First-principles data

ordered Mg$_{2.5}$Zn$_{0.5}$As$_2$ in C2, #5 was studied in r2SCAN+rVV10, where its mean atomic volume equals 21.6 Å³ per atom. Cu$_3$KTe$_3$ in Immm, #71 was studied in r2SCAN+rVV10, where its mean atomic volume equals 26.1 Å³ per atom. Hg$_{13}$Li$_2$Mn$_2$O$_3$ in P2/m, #10 was studied in r2SCAN, where its mean atomic volume equals 20.9 Å³ per atom. CaO$_4$SrTi in Aem2, #39 was studied in r2SCAN, where its mean atomic volume equals 13.0 Å³ per atom. AgSrF4 in I4/mcm was studied in PBE, where its mean atomic volume equals 16.2 Å³ per atom. Within r2SCAN, TbRhPd₃Cd₃ in R3̄m, rhombohedral is found to have a mean atomic volume of 17.6 Å³ per atom. Mn$_3$Os in I4mm, #107 was studied in r2SCAN, where its mean atomic volume equals 14.0 Å³ per atom. HgO$_2$Sr in R-3m, #166 was studied in r2SCAN+U, where its mean atomic volume equals 20.2 Å³ per atom. In experiments on HgO2Sr (P3221), the volume is 20.14 Å³/atom (diffraction).